## CuBaLiS2 (space group Fddd)
r2SCAN meta-GGA results
volume: 20 A^3/atom

## Mo4Nb2PbS12 (space group Pnnm)
r2SCAN+rVV10 results
volume: 21 A^3/atom

## KGdC2O6 (space group C2/c)
r2SCAN meta-GGA results
volume: 14 A^3/atom

## GaCu (space group Pnma)
r2SCAN meta-GGA results
volume: 14 A^3/atom

## Hf4In3C2 (space group P-6m2)
r2SCAN meta-GGA results
volume: 19 A^3/atom

## Gd16Ti15O48B (space group P1)
r2SCAN+U results
volume: 12 A^3/atom

## LaY2O4HSe (space group R-3m)
r2SCAN+rVV10 results
volume: 16 A^3/atom

## Sn25Pd27Zr26 (space group R3)
r2SCAN meta-GGA results
volume: 21 A^3/atom

## Ga15CaSb15Te (space group R3m)
r2SCAN+rVV10 results
volume: 29 A^3/atom

## RbFrS (space group P6_3/mmc)
rev-vdW-DF2 results
volume: 36 A^3/atom

## Pd2La2Se (space group P-3m1)
r2SCAN meta-GGA results
volume: 27 A^3/atom

## PbHgTi5B8 (space group P3m1)
r2SCAN meta-GGA results
volume: 11 A^3/atom

## GaZrGe2 (space group Cmcm)
r2SCAN meta-GGA results
volume: 18 A^3/atom

## VTaCa2O6 (space group P2_1/c)
HSE06 hybrid DFT results
volume: 12 A^3/atom

## SrRuH8 (space group I41/acd)
r2SCAN meta-GGA results
volume: 9 A^3/atom

## PmCeN2 (space group Fd-3m)
r2SCAN meta-GGA results
volume: 16 A^3/atom

## InScTe2 (space group I4/mcm)
r2SCAN+rVV10 results
volume: 33 A^3/atom

## TaV3SiTe4 (space group Ama2)
DFT (PBEsol) results
volume: 26 A^3/atom

## EuZn7Ni8C32N32 (space group P-42m)
r2SCAN meta-GGA results
volume: 18 A^3/atom

## Sr2Th3Sn3C (space group P63/mcm)
r2SCAN meta-GGA results
volume: 29 A^3/atom

## Pd20Mg3Si6 (space group F-43m)
r2SCAN meta-GGA results
volume: 15 A^3/atom

## Al3GaSc2Lu2O12 (space group P-1)
HSE06 hybrid DFT results
volume: 10 A^3/atom

## VFeSi2O6 (space group Pna2_1)
r2SCAN+U results
volume: 11 A^3/atom

## cubic Sc2O3 (space group Ia-3)
HSE06 hybrid DFT results
volume: 12 A^3/atom
lab value: volume = 11.96 Å³/atom (diffraction)